Computed values

Within rSCAN, AlCu (Pm$\bar{3}$m, cubic) (+2.4% (001) biaxial strain, out-of-plane dimension fixed) (remark: doubtful) is found to have an elastic strain energy of 9.908 meV per atom.
AgMoPt (I4mm, tetragonal) was studied in PET-OMAD-S (machine-learned potential), where its elastic stiffness constant C$_{44}$ equals 97.01 GPa, its ν$_H$ equals 0.313, its longitudinal sound speed in the polycrystalline material equals 4.671 km/s, its polycrystalline transverse sound velocity equals 2.437 km/s and its Debye temperature Θ$_D$ from the average sound velocity equals 325.8 K.
CuHf$_2$Zn (P4/mmm, tetragonal) was studied in DFT (PBEsol), where its elastic stiffness constant C$_{13}$ equals 124.3 GPa, its elastic stiffness constant C$_{33}$ equals 149.6 GPa, its elastic stiffness constant C$_{44}$ equals 61.07 GPa, its polarization-averaged intraband plasma energy equals 3.838 eV, its in-plane Drude plasma frequency equals 3.773 eV and its intraband plasma frequency ω$_p$ (E ∥ c) equals 3.964 eV.
MnNiPtSc (F$\bar{4}$3m, cubic) (in the unit cell of ScMnRhPt) was studied in DFT-LDA, where its net spin moment equals 1.1 Bohr magnetons per atom.
Within DFT (PBEsol), PtV$_5$ (Cmmm, orthorhombic) (in the unit cell of Ta$_5$Pt) is found to have a mean nearest-neighbour (NN) spacing of 2.733 Å and an average distance from the V site to the atoms in its nearest-neighbour shell of 2.963 Å.
W (Pm-3n) (+1.5% biaxial strain in the (001) plane, other dimensions held) was studied in GFN1-xTB (tight binding) (remark: without LO-TO splitting), where its top zone-centre optical mode equals 370 cm^-1.
Within SCAN, CuF$_6$MgNa (P312, trigonal) is found to have a largest local magnetic moment (spin contribution) of 1.202 Bohr magnetons.
Within r2SCAN meta-GGA, LiNbO3-type GeO$_3$Zn (R3c, rhombohedral) is found to have a ρ$_{calc}$ of 6.482 g/cm^3, a mean nearest-neighbour (NN) spacing of 1.897 Å, an a of 5.026 Å, a unit cell dimension c of 13.07 Å and a shortest interatomic distance involving Zn of 1.978 Å.
beta-BrNZr was studied in QSGW, where its calculated smallest valence-to-conduction band gap at the same k-point equals 3.837 eV.
Br$_3$PbTl (R3c, rhombohedral) was studied in DFT (PBEsol), where its elastic stiffness constant C$_{33}$ equals 20.46 GPa, its elastic stiffness constant C$_{44}$ equals 6.87 GPa, its ν$_H$ equals 0.405, its longitudinal sound speed in the polycrystalline material equals 2.153 km/s, its polycrystalline transverse sound velocity equals 0.860 km/s and its Debye temperature Θ$_D$ from the average sound velocity equals 86.77 K.
Within DFT (PBEsol), Li$_2$O$_4$Rb$_2$Th (C2/m, monoclinic) (+2.25% (010) biaxial strain) (remark: without LO-TO splitting) is found to have a top zone-centre optical mode of 548 cm^-1.
Ge$_3$S$_2$Se$_2$Sn$_3$Te$_2$ (Cm, monoclinic) was studied in DFT (PBEsol) (remark: doubtful: differences from other cells or methods may come from unequal k-meshes, smearings or other settings; without LO-TO splitting), where its top zone-centre optical mode equals 214 cm^-1.
cubic NZr was studied in DFT (PBEsol), where its V/N equals 12 Å^3/atom. Experimentally, it has a volume of 11.99 Å³/atom (diffraction).
AsO$_8$SbScY (I$\bar{4}$m2, tetragonal) was studied in HISS, where its bulk modulus equals 158 GPa.
MoTa$_7$ (Cmmm, orthorhombic) (-2.4% (010) biaxial strain, out-of-plane dimension fixed) was studied in PET-OMat-S (machine-learned potential), where its lowest optical-branch frequency at the BZ center (negative for an imaginary mode) equals 95.97 cm^-1.
CdIn2GeSb2As2 (Fmm2) was studied in DFT-LDA, where its Hill shear modulus equals 25.13 GPa, its Young's modulus (Voigt–Reuss–Hill average) equals 65.27 GPa, its Γ-point frequency of the computational cell's topmost phonon branch equals 234.2 cm^-1, its E$_{mix}$ (ref. CdIn$_2$GeAs$_4$ and CdIn$_2$GeSb$_4$, both I$\bar{4}$2m) equals 22.21 meV per atom, its ν$_H$ equals 0.299 and its longitudinal sound speed in the polycrystalline material equals 3.883 km/s.
S$_2$Se$_3$Sn$_6$Te (P2/m, monoclinic) was studied in r2SCAN meta-GGA, where its ρ$_{calc}$ equals 5.841 g/cm^3, its mean nearest-neighbour (NN) spacing equals 2.968 Å, its a equals 7.335 Å, its lattice parameter b equals 4.249 Å, its unit cell dimension c equals 10.41 Å and its conventional unit cell angle β equals 90.31 deg.
Within HSE06 hybrid DFT, cubic perovskite Cl$_3$CsMg (under an applied pressure of 2 GPa) is found to have a calculated smallest valence-to-conduction band gap at the same k-point of 5.969 eV. Measurements on Cl3CsMg (P63/mmc) at ambient pressure find a band gap of 8.5 eV.
AsF$_6$O$_2$Pt (Cmmm, orthorhombic) was studied in SevenNet-0 (machine-learned potential) (remark: doubtful: it includes the strain energy of another functional's geometry), where its E$_{form}$ equals -1.0 eV atom⁻¹.
Ba$_3$MgO$_4$ (Pmmm, orthorhombic) was studied in mBEEF, where its m$_h$* (harmonic average over directions) equals 0.896 m_0.
Within PET-OMat-S (machine-learned potential), Ge3Sn3C2 (Pmm2) is found to have a V/N of 21 Å^3/atom.
CdHgMg$_2$Te$_4$ (P3m1, trigonal) was studied in TASK, where its conduction-band effective mass equals 0.14 m_0.
K4AuI2Cl (P2/m) was studied in PBEsol+D3, where its calculated bandgap energy equals 3.2 eV.
LuS$_4$Ta (C2/c, monoclinic) was studied in B3LYP+SOC, where its calculated bandgap energy equals 1.8 eV.
CuC4N2H4Cl2 (C2/m) was studied in PBEsol+D3(BJ), where its largest local magnetic moment (spin contribution) equals 0.524 Bohr magnetons.
Al$_4$SrY (F$\bar{4}$3m, cubic) (+1% (110) biaxial strain) was studied in HSE12s+SOC, where its D(E) averaged from about 0.2 eV below to about 0.2 eV above E$_F$ equals 0.477 states/eV per atom, its elastic strain energy equals 2.011 meV per atom and its ⟨σ$_∥$⟩ (tension positive) equals 1.463 GPa.
NbS$_2$Se$_6$Sn$_3$ (P3m1, trigonal) (in the unit cell of NbMo$_3$S$_2$Se$_6$) was studied in r²SCAN+D3(BJ), where its D(E) averaged from about 0.4 eV below to about 0.4 eV above E$_F$ equals 0.492 states/eV per atom.
Within GFN1-xTB (tight binding), Cu$_2$I$_4$Zn (I$\bar{4}$2m, tetragonal) is found to have a calculated bandgap energy of 2.9 eV. In the lab, Cu2I4Zn (I-42m) shows a band gap of 3.1 eV (film, optical absorption).
AgInO$_8$Te$_2$ (C2/m, monoclinic) was studied in r²SCAN+SOC, where its V/N equals 16 Å^3/atom.
Within HSEsol, GePd$_3$Sr$_2$ (R$\bar{3}$m, rhombohedral) is found to have a lowest optical-branch frequency at the BZ center (negative for an imaginary mode) of 82.37 cm^-1.
HgPbS$_4$Zn$_2$ (R3m, rhombohedral) was studied in DFT (PBEsol) (remark: doubtful), where its orientationally averaged electronic relative permittivity ε$_r$,∞ equals 7.993 and its directionally averaged long-wavelength refractive index equals 2.827.
Within PET-OMat-S (machine-learned potential), Cd4Zn2SSe5 (P3m1) is found to have a Hill shear modulus of 17.85 GPa, a Young's modulus (Voigt–Reuss–Hill average) of 47.70 GPa, an elastic stiffness constant C$_{11}$ of 71.06 GPa, an elastic stiffness constant C$_{12}$ of 37.45 GPa, an elastic stiffness constant C$_{13}$ of 33.23 GPa and an elastic stiffness constant C$_{33}$ of 88.03 GPa.